When a film with its surfaces parallel to the (001) planes of Nb2W (t ≈ 10 Å, outermost Nb atoms replaced with Si) is calculated with HSE06 hybrid DFT, the vacuum work function is 4.73 eV. We ran r2SCAN meta-GGA on a substitutional I impurity at the Br site (I(Br)) in bromargyrite (silver(I) bromide) (substituted fraction x = 1/16) and found that its theoretical widest DOS gap near the Fermi level E_F is 1.248 eV and its theoretical gap between the highest occupied and lowest unoccupied levels is 1.248 eV. As measured, undoped AgBr (Fm-3m) has a band gap of 2.68 eV (0 K, indirect). When orthorhombic YLuO3 (space group Pnma) is calculated with r2SCAN meta-GGA, the median optical transition energy is 9.259 eV. When Pt7NiSi8 (space group Pm) is calculated with DFT (PBEsol), the N(E) within ~0.4 eV of E_F is 0.260 states/eV per atom. When cubic V4Co4SiGe3 (space group P-43m) is calculated with SevenNet-l3i5 (machine-learned potential), the bulk modulus is 181 GPa. When the (110) surface of Fr2Se3 (space group Cmc21) (19.5 Å film) is calculated with TASK, the electron affinity χ is 1.75 eV. When the (110) face of tetragonal BaCa (space group P4/nmm) (d_slab = 9.9 Å) is calculated with DFT (PBEsol), the vacuum work function is 2.54 eV. We ran DFT-LDA on the (110) face of tetragonal Fe4Pt3Ni (space group P4/mmm) (d_slab = 5.6 Å) and found that its vacuum work function is 5.00 eV. We ran DFT-LDA on Ti4GaAlN2 (space group P-6m2) and found that its N(E) within ~0.4 eV of E_F is 0.441 states/eV per atom. When a substitutional Ge impurity at the C site (Ge(C)) in trigonal Si11C (space group P3m1) (substituted fraction x = 1/4) is calculated with HSEsol, the N(E) within ~0.4 eV of E_F is 0.057 states/eV per atom. When monoclinic CoC4N2H8O4 (space group C2/m) is calculated with r2SCAN+D3(BJ), the lattice constant a is 7.559 Å, the lattice parameter b is 8.227 Å and the c-axis length is 5.485 Å. When it is measured, a = 7.657, b = 8.355, c = 5.497 Å (single crystal, 293 K, single-crystal X-ray diffraction, on the paper's own axes). We ran r2SCAN+D3(BJ) on monoclinic PtPdSe3S (space group Cm) and found that its volume is 21.6 Å3/atom. When a neutral As interstitial (As(i)) in orthorhombic Sc4As3S (space group Cmmm) (32-site supercell) is calculated with HISS, the N(E) within ~0.4 eV of E_F is 0.186 states/eV per atom. We ran rVV10 on trigonal VPt3Te8 (space group P-3m1) and found that its N(E) within ~0.4 eV of E_F is 0.532 states/eV per atom, its spin polarization P close to the Fermi level is 39.59 % and its highest spin moment of any atom is 1.917 μB. When the (010) face of orthorhombic ScGa2N3 (space group Cmc21) (d_slab = 8.6 Å) is calculated with r2SCAN+D3(BJ)-ATM+SOC, the electron affinity χ is 3.34 eV. When tetragonal V2MoAu (space group P4/nmm) is calculated with BEEF-vdW (remark: doubtful: it includes the strain energy of another functional's geometry), the ΔE_f is -0.04 eV atom⁻¹.